crystal, symmetry, case, lab value, theory, result
Hg₄MgS₅, I-4m2, -, -, r²SCAN+rVV10, calculated band gap 0.4 eV
GeIrP, Pmn2₁, -, -, r2SCAN meta-GGA, E_f -0.5 eV per atom
Li₂O₄Zn₃, I-43m, -, -, HSE06 hybrid DFT, calculated smallest direct gap 3.26 eV
LaAc3Al4O12, P4/mmm, -, -, HSE06 hybrid DFT, calculated band gap in the presence of spin-orbit coupling 5.27 eV; theoretical density 8.26 g/cm³; E_compound − E_competing phases 6 meV per atom
Ag2CuPO4, P1, -, -, r²SCAN+rVV10, net magnetic moment μ 0.0 μ_B/atom
rhombohedral perovskite lanthanum aluminate, -, -, "thermal conductivity = 11.5 W/(m K) (295 K, dc heated bar), thermal conductivity = 32 W/(m K) (single crystal, substrate at superconducting YBCO bolometer operating temperature)", HSE06 hybrid DFT, "lattice thermal conductivity κa at 300 K (Boltzmann transport, HSE06 hybrid functional) 8.07 W m⁻¹ K⁻¹; lattice thermal conductivity κb at 300 K from HSE06 BTE calculations 8.07 W m⁻¹ K⁻¹; component of the lattice thermal conductivity tensor along c at 300 K (DFT-HSE06, BTE) 10.72 W m⁻¹ K⁻¹; HSE06 BTE mean free path Λ50 at 50% thermal conductivity accumulation at 300 K 3.8 nm; isotropic average of κl at 300 K in the absence of isotopic disorder (HSE06 Boltzmann transport calculation) 8.96 W m⁻¹ K⁻¹; fraction of the scattering of heat-carrying phonons arising from four-phonon (4ph) processes in an HSE06 Boltzmann transport calculation at 300 K 10.0 %"
Cs2Te, Pnma, -, density = 4.3 g/cm³ (pycnometric), r²SCAN+rVV10, theoretical density 4.48 g/cm³; E_compound − E_competing phases -163 meV per atom; cohesive energy per atom 2.61 eV per atom
AgAs₂AuTe₂, Cc, "temperature: 600, bands: hse06, carriers: holes, doping: 19", -, r²SCAN's bands fitted to HSE06's (with spin-orbit coupling), input bandgap (HSE06+SOC) 0.89 eV
As₄CdIn₃Li, P-4m2, -, -, r²SCAN+rVV10, theoretical density 5.51 g/cm³; cohesive energy per atom 2.97 eV per atom; total density of states (TDOS) at EF 0.001 per eV per atom
HfNb₄Ta₂, I4/mmm, -, -, r2SCAN meta-GGA, K0 163 GPa
bismuth vanadate (BiVO₄), Cm, -, -, r2SCAN meta-GGA, E_f -2.1 eV per atom
AgLuMg₄S₆, Fddd, -, -, r2SCAN meta-GGA, net magnetic moment μ 0.0 μ_B/atom